Calculated properties

SbI3, sheet, +0.8% biaxial strain in its plane; r²SCAN; avg. NN distance rNN: 3.044 angstrom; geometric thickness (center to center of the outermost atoms): 3.535 angstrom; shortest Sb nearest-neighbour distance: 3.044 angstrom; longest center-to-vertex distance in the Sb coordination polyhedron: 3.044 angstrom
trigonal MnZnTe2 (manganese zinc telluride) (space group P-3m1); PET-OMat-S (machine-learned potential) (remark: not the ground state); C11: 69.90 GPa; C12: 41.85 GPa; C13: 38.17 GPa; C33: 64.84 GPa; C44: 2.97 GPa
tetragonal KCuVN2 (potassium copper vanadium nitride) (space group P-4m2), under uniaxial strain of -2% in the [110] direction; SevenNet-0 (machine-learned potential); E_strained − E_unstrained: 2.666 meV/atom; applied uniaxial stress (σ > 0 for tension): -2.844 GPa
TiSiC2 (space group P63mc); r²SCAN (remark: doubtful: it includes the strain energy of another functional's geometry); energy measured from that of the P3m1 ordering with an unlike-pair fraction of 25%: 52.37 meV/atom
orthorhombic CsAuSe (cesium gold selenide) (space group Cmcm), +3.6% uniaxial deformation along [100], cell otherwise fixed; MACE-MPA-0 (machine-learned potential) (remark: doubtful: it relaxed to a cell whose proportions differ from the given one's by over 8%); E_strained − E_unstrained: 3.639 meV/atom; applied uniaxial stress (σ > 0 for tension): 0.779 GPa
trigonal Al1 As1 In2 P2 (space group P3m1); PET-MAD-S 1.6 (machine-learned potential) (remark: without LO-TO splitting); highest-frequency Γ mode without LO–TO splitting: 423 cm-1
trigonal TaNbMo2C2 (tantalum niobium molybdenum carbide) (space group P3m1); PET-OMat-S (machine-learned potential); incompressibility: 241 GPa
HfTaMoC3 (space group P-3m1), -2.25% uniaxial strain along [11-20], other dimensions held; r²SCAN; avg. NN distance rNN: 2.200 angstrom; shortest Ta nearest-neighbour distance: 2.206 angstrom; longest center-to-vertex distance in the Ta coordination polyhedron: 2.234 angstrom
C14 TaFe2; GGA-PBEsol; density of states N(E) averaged over approximately EF ± 0.4 eV: 1.290 states/eV per atom; spin polarization P close to the Fermi level: -10.39 %; maximum atom-resolved spin moment: 1.406 μ_B
trigonal As2 Ge2 Te5 (space group P-3m1), under uniaxial strain of +0.5% in the [11-20] direction; LDA; volume per atom: 25.8 Å^3/atom
rhombohedral PI3 (phosphorus(III) iodide) (space group R-3), under uniaxial strain of -1% in the [1-100] direction; MACE-MPA-0+D3(BJ) (machine-learned potential) (remark: doubtful: it relaxed to a cell whose proportions differ from the given one's by over 8%); E_strained − E_unstrained: 0.426 meV/atom; applied uniaxial stress (σ > 0 for tension): -0.425 GPa
rhombohedral LiNO3 (lithium nitrate) (space group R-3c); MACE-MPA-0 (machine-learned potential); C44: 19.96 GPa
tetragonal Cu2HgHfS4 (copper mercury hafnium sulfide) (space group I-42m); GGA-PBE (remark: without LO-TO splitting); highest-frequency Γ mode without LO–TO splitting: 360 cm-1
monoclinic Al2 B2 N3 P1 (space group Pm); WC (remark: doubtful: it includes the strain energy of another functional's geometry); ΔEf: -0.84 eV per atom
TiVO4 (titanium vanadium oxide), ultrathin sheet, uniaxial strain εyy = -1.5%, y in-plane and ⊥ shortest lattice vector; GGA-PBE; density of states N(E) averaged over approximately EF ± 0.2 eV: 0.637 states/eV per atom; spin polarization P close to the Fermi level: 100 %; maximum atom-resolved spin moment: 0.959 μ_B; E_strained − E_unstrained: 2.608 meV/atom; 2D uniaxial stress σ (positive in tension): -1.866 N/m
hcp nickel; LDA; density of states N(E) averaged over approximately EF ± 0.2 eV: 1.989 states/eV per atom; spin polarization P close to the Fermi level: -81.84 %; maximum atom-resolved spin moment: 0.641 μ_B; vs observed: Ni (Fm-3m): ordered moment 0.62 μB (for Ni, neutron scattering)
monoclinic In4 S1 Se3 (space group Cm); LDA; ΔEf: -0.53 eV per atom
trigonal intermetallic Mo2Rh3 (space group P-3m1); r²SCAN; volume per atom: 14.6 Å^3/atom
PbSnSTe (space group Pmm2), -3% biaxial strain in the (001) plane; GGA-PBE; mean in-plane stress (negative in compression): -2.290 GPa
trigonal Zr2HfO6 (zirconium hafnium oxide) (space group P-3m1), P = 10 GPa; AM05; hole eff. mass (directional harmonic avg.): 0.703 m_e
cubic Mo4AlSe8 (molybdenum aluminum selenide) (space group F-43m); GGA-PBEsol; maximum atom-resolved spin moment: 0.173 μ_B
Ge2 Se1 Te1, ultrathin sheet, strained +6% along both in-plane axes; HSE06@PBE; EA: 3.73 eV
tetragonal intermetallic Ti2NiCu (space group P4/mmm); PET-OMat-S (machine-learned potential); ΔEf: -0.21 eV per atom
orthorhombic intermetallic WMo (space group Cmme), (001) in-plane biaxial strain of -1.6%; SevenNet-0 (machine-learned potential) (remark: without LO-TO splitting); highest-frequency Γ mode without LO–TO splitting: 183 cm-1